Simulation summary

Q: What does TASK give for Mo2SnS3Se3 (space group P3m1)?
A: The theoretical band gap is 0.00 eV.

Q: What does PBEsol give for Ag$_{2}$CdSiS$_{2}$Se$_{2}$ (space group C2) ([010] axis strained uniaxially by +1.6%)?
A: The theoretical band gap is 0.62 eV.

Task: estimate the TASK result for FeTe (space group Fm-3m) (constrained to the GaTe lattice).
Answer: theoretical band gap 0.00 eV

Q: What does PBEsol give for KTlAu$_{2}$I$_{4}$ (space group I222)?
A: The theoretical band gap is 1.89 eV.

Task: estimate the r²SCAN result for BaBiLiSSe2 (space group Cmcm).
Answer: theoretical band gap 1.69 eV

Q: What does HSE12 give for alpha-GeTe (space group R3m) ([1-100], [11-20] shear strain component = +4.5%)?
A: The theoretical band gap is 0.41 eV.
Experiment gives unstrained GeTe (distorted rock salt, R3m) a band gap of 0.6 eV.

Task: estimate the HSE06+D3 result for SiBr3 (space group R-3).
Answer: theoretical band gap 5.34 eV

Task: estimate the HSE06 result for SnSb (space group Pmna).
Answer: theoretical band gap 0.00 eV
As measured, SnSb (phase not stated) has a band gap of 0 eV (a metal, no gap).

Task: estimate the r2SCANh result for Ni$_{2}$SiO$_{4}$ spinel ([111] axis strained uniaxially by -0.5%).
Answer: theoretical band gap 3.93 eV

Q: What does HSE06 give for Rb3CrTe4 (space group I-43m) (-0.5% biaxial strain in the (001) plane)?
A: The theoretical band gap is 0.00 eV.

Q: What does HSE06 give for Zr$_{2}$TiS$_{2}$Se$_{4}$ (space group P3m1)?
A: The theoretical band gap is 0.70 eV.

Task: estimate the SCAN+rVV10 result for Al$_{2}$B$_{4}$As$_{3}$PSb$_{2}$ (space group Cm).
Answer: theoretical band gap 0.70 eV